Q: What does BEEF-vdW give for BiO2 [C2/c]?
A: The shear modulus (Hill average) is 29.97 GPa, the Young's modulus (Hill average) is 74.81 GPa, the Poisson's ratio (Hill average) is 0.248, the longitudinal speed of sound in a polycrystal is 3.190 km/s and the transverse speed of sound in a polycrystal is 1.847 km/s.

Q: What does r2SCAN give for Mo12AlTi [P2/m] (at 6 GPa)?
A: The longest distance from Mo to its first shell of neighbours is 3.147 Å and the change in volume is -2.315 %.

Experimentally, ZrNi2Sn (Fm-3m) has a volume of 15.45 Å³/atom (diffraction).
Task: estimate the r2SCAN result for ZrNi2Sn [Fm-3m].
Answer: volume 15.4 Å³ per atom

Task: estimate the r2SCAN result for Pd3TaSi5 [Imm2].
Answer: density of states within about 0.2 eV of the Fermi level 0.413 states/eV per atom

Q: What does PET-OMat-S (machine-learned potential) give for FeMnBi3Sb3O14 [R-3m] (remark: not the ground state)?
A: The bulk modulus is 144 GPa.

Q: What does PBEsol give for ScRbCs2F6 [Fm-3m]?
A: The Poisson's ratio (Hill average) is 0.334, the longitudinal speed of sound in a polycrystal is 3.498 km/s, the transverse speed of sound in a polycrystal is 1.745 km/s and the elastic Debye temperature is 213.7 K.

Task: estimate the SCAN+rVV10 result for V3Se [I-42m] (+4.5% uniaxial strain along [001], other dimensions held).
Answer: density of states within about 0.4 eV of the Fermi level 0.847 states/eV per atom

Task: estimate the r2SCAN result for Pb3Ni2IrLa3 [P-62m] (-1.5% biaxial strain in the (0001) plane).
Answer: strain normal to the (0001) plane 1.478 %

Q: What does HSE06+D3 give for α-tetrafluoromethane [C2/c] (at 4 GPa)?
A: The longest distance from C to its first shell of neighbours is 1.322 Å and the change in volume is -21.83 %.

Q: What does r2SCAN give for Y6As5S [C2/m] (+3% biaxial strain in the (001) plane)?
A: The density of states within about 0.4 eV of the Fermi level is 0.172 states/eV per atom, the energy relative to the unstrained cell is 20.31 meV/atom and the mean in-plane stress, positive in tension is 4.403 GPa.

Task: estimate the HSE06 result for TiInAgCu2Se4 [P-42m].
Answer: lattice constant a 5.997 Å, lattice constant c 6.511 Å, density 5.060 g/cm³ and mean distance to the nearest neighbour 2.517 Å

Task: estimate the GLLB-SC result for Pb6STe5 [C2/m] (+2% biaxial strain in the (010) plane).
Answer: mean electron mass 0.17 electron masses

Q: What does PBEsol give for PdCuAuIn [Pmmm]?
A: The density of states within about 0.2 eV of the Fermi level is 0.362 states/eV per atom and the mean Fermi velocity is 7.650 10⁵ m/s.

Q: What does r2SCAN give for Al3In2P5 [R3m]?
A: The volume is 22.5 Å³ per atom.

Task: estimate the r2SCAN+rVV10 result for RhHgF6 [R-3].
Answer: net moment 0.12 μB per atom

Q: What does PBEsol give for Si5S6 [C2/m]?
A: The density of states within about 0.4 eV of the Fermi level is 0.286 states/eV per atom.

Task: estimate the r2SCAN result for Cd4SSe3 [Amm2].
Answer: computed smallest direct gap 1.067 eV

Q: What does TASK give for Zr2BiNaO6 [C2/m]?
A: The computed smallest direct gap is 4.682 eV.

Task: estimate the r2SCAN result for Co2MgCaSi2 [P-3m1].
Answer: density 4.103 g/cm³, mean distance to the nearest neighbour 2.481 Å, lattice constant a 4.035 Å, lattice constant c 6.843 Å and mean distance from the Co site to its 7 nearest neighbours 2.424 Å

Task: estimate the r2SCAN+D3(BJ) result for C6H6In2F2O4 [P-1] (at 2 GPa).
Answer: computed band gap 3.45 eV

Q: What does SevenNet-l3i5 (machine-learned potential) give for Co7Mn [Fm-3m] (at 9 GPa)?
A: The volume is 10.0 Å³ per atom.

Q: What does RPA@PBEsol give for Fe2Al2Si [P-3m1] (remark: doubtful: it includes the strain energy of another functional's geometry)?
A: The energy of formation is -0.22 eV per atom.

Q: What does r2SCAN+rVV10 give for Ga5Ru2Sr [Immm] (+3% shear strain between [010] and [100])?
A: The density of states within about 0.2 eV of the Fermi level is 0.504 states/eV per atom.

Q: What does LDA give for indium(III) arsenate [P2_1/c]?
A: The hole mass (harmonic mean over directions) is 1.601 m_e.